| Formula | Space group | Case | Method | Result | expt. |
|---|---|---|---|---|---|
| Al2Te2Se | Imm2 | - | r²SCAN+rVV10 | volume 29.8 Å³/atom | - |
| BaTl2Pb4 intermetallic | C2/m | - | r²SCAN, with independent particles | extinction coefficient k of the film at 193 nm 1.68; thin-film refractive index (n) at λ = 193 nm 0.56 | - |
| CeRu4As12 | Im-3 | - | r2SCAN | largest local moment 0.82 μB; net magnetization 0.00 T; magnitude of the spin polarization at the Fermi level 0.00 %; energy change from FM to the most stable non-FM ordering -27 meV per magnetic atom | - |
| MgZn2P2 (magnesium zinc phosphide) | P42/nmc | - | r²SCAN+rVV10 | volume 19.1 Å³/atom | - |
| chalcopyrite AgAlTe2 | - | - | r²SCAN+rVV10 | lattice thermal conductivity κa at room temperature from r2SCAN BTE calculations 1.55 W/mK; b-axis lattice thermal conductivity at room temperature from the Boltzmann transport equation with r2SCAN 1.55 W/mK; r2SCAN BTE lattice thermal conductivity along c at room temperature 1.44 W/mK; phonon mean free path at 50% cumulative lattice thermal conductivity at room temperature (BTE, r2SCAN) 45.0 nm; isotope-pure κph at room temperature, averaged over directions (BTE, r2SCAN) 1.52 W/mK; 4ph scattering rate Γ_4ph normalised by the total rate for heat-carrying modes at room temperature (BTE with r2SCAN force constants) 26.5 % | - |
| Ag3CdI3 (silver cadmium iodide) | C2/m | - | HSE06 | theoretical smallest valence-to-conduction band separation at the same k-point 1.10 eV | - |
| ZnV3O8 (zinc vanadium oxide) | Iba2 | - | HSE06, on the structure from r²SCAN+U | clamped-ion dielectric permittivity ε(∞) 4.35 | - |
| BaMnGaF7 (barium manganese gallium fluoride) | C2/c | - | r²SCAN+U | volume 13.3 Å³/atom | volume = 13.45 Å³/atom (293 K, diffraction) |
| RaMnS2 | Cmcm | - | r²SCAN+rVV10 | E_f -1.76 eV per atom | - |
| Hf2V2C3 (hafnium vanadium carbide) | C2/m | (201)-oriented surface | r2SCAN | surface energy γ 2.45 J/m2 | - |
| CaSiF6 | Fm-3m | - | r2SCAN | net spin moment 0.00 μB per atom | - |
| Ca5As4P4 | C2/m | - | r²SCAN+rVV10 | E_f -1.05 eV per atom | - |